Calculated properties

1. defect chalcopyrite Ga2MnSe4, +1% uniaxial strain along [001], other dimensions held: DFT-LDA largest single-site spin moment (m_max) 4.246 μB [measured: unstrained Ga2MnSe4 (I-4): ordered moment 4.8 μB (for Mn, neutron powder diffraction at 4.2 and 3 K)]